DFT results

Compound  Symmetry  Case  Method  Computed band gap [eV]  observed
NaCl-type gallium telluride  -  uniaxial strain ∥ [111]: -1%  r²SCAN  0.00  unstrained GaTe (layered, C2/m): band gap 1.8 eV (0 K)
monoclinic Al₄SiO₈  C2/m, No. 12  -  HSEsol  6.54  Al4SiO8 (mullite, Pbam): band gap 7.7 eV (single crystal, 2:1-mullite)
tetragonal MgS (magnesium sulfide)  P4₂/mnm, No. 136  -  GW (G0W0 from r2SCAN)  5.40  -
cubic SrSc₂Se₄  Fd3̄m, No. 227  -  B1WC  2.67  -
tetragonal Zr₅TaIr₂  P4̄m2, No. 115  at the lattice parameters of Ti₅TaIr₂  HSE06  0.00  -
monoclinic SrGeNb₂O₈  C2/m, No. 12  -3% equibiaxial strain in (001), other strain components zero  GGA-PBEsol  3.84  -
cubic Mg₃HgTe₄  P4̄3m, No. 215  uniaxial strain ∥ [001]: -1.5%  HSE06  1.92  -
monoclinic GaAl₃N₄  C2/m, No. 12  at a pressure of 12 GPa  TASK  5.38  Al0.75Ga0.25N (alloy, wurtzite, P63mc): band gap 5.25 eV (film, 300 K, deep-UV photoluminescence)
tetragonal CsClF  I4/mmm, No. 139  -  DD-r2SCANH  7.28  -
tetragonal CaRu₂GeAs  I4mm, No. 107  -  rVV10  0.00  -
Pt3Tl  Pm-3m  -  HISS  0.00  -
monoclinic Ir₅RhSi₄  C2/m, No. 12  +1.2% biaxial strain parallel to (001)  GGA-PBEsol  0.00  -